formula & space group & method & bulk modulus B$_{0}$ [GPa] & measured \\
\hline
In$_{4}$PAsBiSb & Pm & PET-OMAD-S (machine-learned potential) & 46 & - \\
FeCo$_{3}$Pd$_{2}$ & P3m1 & EAM (force field) & 167 & - \\
Fe2Pt5Ni3 & C2/m & EAM (force field) & 212 & - \\
ZnSiP$_{2}$ & C2 & HSE06 & 93 & ZnSiP2 (I-42d): bulk modulus = 97.5 GPa (powder) \\